First-principles data

1. TiTaNb5N7 (I4mm, tetragonal): PET-OMat-S (machine-learned potential) B_0 293 GPa
2. V6Cu2CO (P4/mmm), -1.5% biaxial strain in the (001) plane: GGA-PBE (001) out-of-plane strain 1.122 %
3. InGa2Al3As6 (Pm): r²SCAN volume 23.7 A^3/atom
4. GaAl3B2N6 (P3m1), at 8 GPa: HSE06@PBE calculated lowest direct bandgap 5.261 eV
5. gamma-Ge3N4 (Fd-3m, cubic): PET-OMat-S (machine-learned potential) volume 10.2 A^3/atom
6. Nb2CO (P3m1): WC mean density of states in a window of roughly ±0.2 eV centred on E_F 0.293 states/eV per atom, mean Fermi velocity ⟨v_F⟩ 2.765 10⁵ m/s
7. WHfTe4 (P3m1, trigonal): optB86b-vdW mean density of states in a window of roughly ±0.2 eV centred on E_F 0.338 states/eV per atom
8. hexagonal La2O3 (P-3m1): LDA+U volume 15.6 A^3/atom; vs experimental value: La2O3 (Ia-3): volume 18.62 Å³/atom (diffraction)
9. scrutinyite (PbO2): optB88-vdW volume 14.2 A^3/atom; vs experimental value: volume 13.49 Å³/atom (diffraction)
10. Pb3Zr2O7 (I4/mmm, tetragonal): GGA-PBE harmonic mean of the directional hole effective masses 0.552 m_e
11. InGa3N3As (P3m1, trigonal), uniaxial strain ε = -1.2% along [0001]: PET-OMAD-S (machine-learned potential) strain energy 1.222 meV/atom, longitudinal stress in uniaxial tension (+) or compression (−) -2.265 GPa
12. Y2MnIrPb2 (P-4m2, tetragonal): GGA-PBEsol density of states at the Fermi energy 1.048 states/eV per atom, spin polarization around the Fermi energy 30.09 %, largest local magnetic moment (spin contribution) 3.447 Bohr magnetons
13. SnGe (F-43m, cubic), biaxially strained by -1% in the (110) plane: LAK mean density of states in a window of roughly ±0.2 eV centred on E_F 0.008 states/eV per atom
14. YSc2GaN4 (Cm, monoclinic), lattice parameters set to YSc2InN4 values: GGA-PBE calculated lowest direct bandgap 0.773 eV
15. CrMo3O12 (Pm, monoclinic), uniaxial strain ε = -1% along [010]: rVV10 harmonic mean of the directional hole effective masses 1.813 m_e, strain energy 0.706 meV/atom, longitudinal stress in uniaxial tension (+) or compression (−) -1.763 GPa
16. Hf5CN4 (R-3m, rhombohedral), (0001) in-plane biaxial strain of +1.5%, no out-of-plane cell relaxation: LDA mean density of states in a window of roughly ±0.2 eV centred on E_F 0.280 states/eV per atom, strain energy 9.889 meV/atom, average of the two in-plane principal stresses (tension taken as positive) 9.815 GPa
17. corundum-type In2O3 (R-3c), -2% biaxial strain in the (0001) plane: PET-OMat-S (machine-learned potential) strain energy 9.634 meV/atom, average of the two in-plane principal stresses (tension taken as positive) -5.865 GPa
18. Na4VSiF12 (R-3m): optB86b-vdW (remark: doubtful) mean density of states in a window of roughly ±0.4 eV centred on E_F 0.208 states/eV per atom, spin polarization around the Fermi energy 99.34 %
19. Ta2O5 (Cmmm, orthorhombic): PBE0@PBE calculated lowest direct bandgap 5.205 eV; vs experimental value: Ta2O5 (Amm2): band gap 4.0 eV (powder, diffuse reflectance)
20. TiW (Pm-3m, cubic), +2.4% strain along the [111] axis, no transverse cell relaxation: PW91 mean density of states in a window of roughly ±0.2 eV centred on E_F 1.740 states/eV per atom, mean Fermi velocity ⟨v_F⟩ 4.281 10⁵ m/s
21. LaBiAl2O6 (P-3m1, trigonal): revPBE m_e* 0.48 m_e
22. ZrTaW2Si8 (C222, orthorhombic): r²SCAN mean density of states in a window of roughly ±0.4 eV centred on E_F 0.308 states/eV per atom
23. Zn2SSe (Cm, monoclinic): GGA-PBEsol unit cell dimension a 12.88 angstrom, b-axis length 3.885 angstrom, c-axis lattice parameter 6.730 angstrom, theoretical density 4.844 g cm⁻³, average nearest-neighbor distance 2.349 angstrom, conventional-cell β 100.1 degrees
24. Ca2NiVO6 (P4/mmm, tetragonal): GGA-PBE theoretical density 4.395 g cm⁻³, average nearest-neighbor distance 2.005 angstrom, unit cell dimension a 3.818 angstrom, c-axis lattice parameter 7.408 angstrom, average distance from the Ni site to its 6 nearest neighbors 1.898 angstrom
25. Sc4GaN5 (C2/m, monoclinic): WC m_e* 0.30 m_e
26. ScTaFe4 (P-6m2, hexagonal), without spin polarization: GGA-PBEsol unit cell dimension a 4.719 angstrom, c-axis lattice parameter 7.776 angstrom, theoretical density 9.948 g cm⁻³, average nearest-neighbor distance 2.465 angstrom
27. MgCrO2 (R-3m, rhombohedral): LDA (remark: not the ground state; doubtful: it includes the strain energy of another functional's geometry) formation energy per atom -2.13 eV atom⁻¹
28. Hg2SSe (P1, triclinic): PET-OMat-S (machine-learned potential) volume 28.9 A^3/atom
29. face-centered cubic Mo: MACE-MPA-0 (machine-learned potential) ΔE vs. BCC 421.0 meV/atom
30. Heusler LiAg2In (Fm-3m): r²SCAN mean density of states in a window of roughly ±0.2 eV centred on E_F 0.268 states/eV per atom, mean Fermi velocity ⟨v_F⟩ 12.95 10⁵ m/s
31. In2AlNAs2 (Imm2, orthorhombic), +3.6% shear deformation between [001] and [010]: r²SCAN average nearest-neighbor distance 2.325 angstrom, minimum first-shell coordination distance d_min of In 2.294 angstrom, maximum first-shell In–neighbour separation r_max 2.592 angstrom
32. BeCd4Zn3Se8 (Pm, monoclinic): MACE-MPA-0+D3(BJ) (machine-learned potential) lowest zone-center optical phonon frequency (negative if imaginary) 23.74 cm⁻¹